DFT results

r²SCAN predicts that neutral Al on the Y site (Al_Y) in YSc2Al3N6 (#164) (cell size N_atoms = 48) has a calculated widest gap in the density of states around E_F of 0.679 eV and a calculated gap between the highest occupied and lowest unoccupied levels of 0.679 eV.
HSE gives a neutral Li vacancy (V_Li) in RbLiCdS2 (#119) (cell size N_atoms = 25) a calculated widest gap in the density of states around E_F of 3.040 eV and a calculated gap between the highest occupied and lowest unoccupied levels of 0.000 eV.
DFT-LDA gives Cs6Na3Ir3O2Cl16 (#2) (two solute atoms far from each other) (remark: doubtful) a calculated widest gap in the density of states around E_F of 0.905 eV.
HSE predicts that a Mg-for-Li substitution (Mg_Li) (site 1 of 3) in Li3NpO4 (#69) (1/12 substitution) has a calculated widest gap in the density of states around E_F of 2.086 eV, a calculated gap between the highest occupied and lowest unoccupied levels of 2.086 eV, a total spin moment per cell of 9 μ_B and a largest on-site spin moment of 2.449 μ_B.
HSE gives neutral Li on the Ge site (Li_Ge) in Li2CoGeS4 (#7) (cell size N_atoms = 32) (remark: doubtful) a calculated widest gap in the density of states around E_F of 0.691 eV.
GGA-PBEsol predicts that a neutral Ga vacancy (V_Ga) (site 1 of 2) in ordered Ga0.4Al0.6N (#160) (cell size N_atoms = 40) has a calculated widest gap in the density of states around E_F of 1.422 eV and a calculated gap between the highest occupied and lowest unoccupied levels of 0.000 eV. Experiment gives Ga0.4Al0.6N (alloy, wurtzite, P63mc) a band gap of 4.72 eV (film, 295 K, optical transmission).
DD-RSH-CAM predicts that ZrP2O6F2 (#147) has a calculated widest gap in the density of states around E_F of 8.612 eV and a calculated gap between the highest occupied and lowest unoccupied levels of 8.612 eV.
r2SCANh predicts that a Ge-for-Al substitution (Ge_Al) in CsAlTe2 (#140) (1/8 substitution) has a calculated widest gap in the density of states around E_F of 1.024 eV, a calculated gap between the highest occupied and lowest unoccupied levels of 0.684 eV, a total spin moment per cell of 1 μ_B and a largest on-site spin moment of 0.140 μ_B.
GGA-PBEsol gives 2H-GaP a calculated widest gap in the density of states around E_F of 1.282 eV and a calculated gap between the highest occupied and lowest unoccupied levels of 1.282 eV. In experiments on GaP (P63mc), the band gap is 2.19 eV (nanostructure, film, 10 K, photoluminescence excitation).
HISS predicts that neutral Se on the Hg site (Se_Hg) (site 3 of 3) in CdHg6ZnSe8 (#111) (cell size N_atoms = 32) has a calculated widest gap in the density of states around E_F of 0.946 eV and a calculated gap between the highest occupied and lowest unoccupied levels of 0.946 eV.
r²SCAN gives a neutral Se vacancy in a sheet of HfSeHBr (36-atom cell) a calculated widest gap in the density of states around E_F of 1.133 eV and a calculated gap between the highest occupied and lowest unoccupied levels of 1.133 eV.
HSE12s gives a neutral O vacancy (V_O) in CaTiO3 (#148) (cell size N_atoms = 40) a calculated widest gap in the density of states around E_F of 3.757 eV and a calculated gap between the highest occupied and lowest unoccupied levels of 2.003 eV. Measurements on undoped CaTiO3 (orthorhombic, Pnma) find a band gap of 3.6 eV.
HSE predicts that Mg substituting for Ag in Ag2CdSiS4 (Pmn21) (1 in 8) has a calculated widest gap in the density of states around E_F of 2.060 eV and a calculated gap between the highest occupied and lowest unoccupied levels of 0.000 eV. In the lab, undoped Ag2CdSiS4 (Pmn21) shows a band gap of 2.56 eV (powder, diffuse reflectance).
HSE predicts that a Ga-for-Ge substitution (Ga_Ge) (site 2 of 2) in Ge2ZrTiO6 (#160) (1/6 substitution) (remark: doubtful: two programs disagree under PBEsol) has a calculated widest gap in the density of states around E_F of 1.543 eV, a calculated gap between the highest occupied and lowest unoccupied levels of 1.543 eV, a total spin moment per cell of 1 μ_B and a largest on-site spin moment of 0.439 μ_B.
HSE06+D3(BJ) predicts that WSSe (Pmma) has a calculated widest gap in the density of states around E_F of 1.416 eV and a calculated gap between the highest occupied and lowest unoccupied levels of 1.416 eV. Experiment gives WSSe (P3m1) an optical gap of 1.89 eV (film, 1 layer, 4 K, reflectance contrast and photoluminescence).
HISS predicts that In6ReSe7 (#1) (two solute atoms far from each other) has a calculated widest gap in the density of states around E_F of 1.253 eV and a calculated gap between the highest occupied and lowest unoccupied levels of 1.253 eV.
GGA-PBEsol gives a neutral O vacancy (V_O) in RaPdO2 (#63) (cell size N_atoms = 32) a calculated widest gap in the density of states around E_F of 0.242 eV and a calculated gap between the highest occupied and lowest unoccupied levels of 0.025 eV.
AM05 gives ZnAlNO (Pmc21) a calculated widest gap in the density of states around E_F of 2.120 eV and a calculated gap between the highest occupied and lowest unoccupied levels of 2.120 eV.
r2SCAN+D3(BJ) gives a Bi-for-Zn substitution (Bi_Zn) in ZnBr2 (#137) (1/8 substitution) a calculated widest gap in the density of states around E_F of 1.743 eV and a calculated gap between the highest occupied and lowest unoccupied levels of 1.091 eV.
HSE gives a Mo-for-Al substitution (Mo_Al) in MgAl2O4 spinel (1/16 substitution) a calculated widest gap in the density of states around E_F of 3.815 eV, a calculated gap between the highest occupied and lowest unoccupied levels of 3.815 eV and a total spin moment per cell of 3 μ_B.
HSE gives a Sr-for-Ca substitution (Sr_Ca) in Ca2MoO5 (#5) (1/8 substitution) a calculated widest gap in the density of states around E_F of 4.485 eV and a calculated gap between the highest occupied and lowest unoccupied levels of 4.485 eV.
HSE predicts that a Hg-for-In substitution (Hg_In) (site 2 of 3) in In5AlP6 (#25) (1/10 substitution) has a calculated widest gap in the density of states around E_F of 1.319 eV and a calculated gap between the highest occupied and lowest unoccupied levels of 0.000 eV.
DD-r2SCANH predicts that CsRbAgSb (#11) has a calculated widest gap in the density of states around E_F of 2.124 eV and a calculated gap between the highest occupied and lowest unoccupied levels of 2.124 eV.
HSE gives a neutral S vacancy (V_S) (site 3 of 5) in Cd5ZnS5Te (#8) (cell size N_atoms = 36) a calculated widest gap in the density of states around E_F of 1.771 eV and a calculated gap between the highest occupied and lowest unoccupied levels of 1.771 eV.